Calculated properties

Crystal	Symmetry	Case	Functional	Remark	Calculated E_gap [eV]	observed
Ag	Fm-3m	-	r²SCAN+SOC	-	0.00	band gap 0 eV (a metal, no gap)
tetragonal MgCd₂ZnSe₄	No. 82	(001) biaxial strain, ε = +2.4%	HSE06@PBE	-	1.78	-
tetragonal SrAl₂HfO₆	No. 123	-	HSE06@PBE	-	3.95	-
CdSeMoO₆	-	two-dimensional structure	HSE06@PBE	-	5.07	-
monoclinic SnGeO₄	No. 14	-	HSE06@PBE	-	2.52	-
orthorhombic Pb₂TiHfO₆	No. 25	(001) biaxial strain, ε = -3%	optB88-vdW	-	2.50	-
LiMgP	P4/nmm	-	PBEsol	-	0.00	LiMgP (cubic MgAgAs type (C1b, half-Heusler), F-43m): band gap 2.3 eV (powder, 300 K, UV-Vis diffuse reflectance)
orthorhombic Cd₂HgSTe₂	No. 44	[001] axis strained uniaxially by -0.8%	PBEsol	doubtful: the gap is so narrow that the bands may be crossed or inverted	0.07	-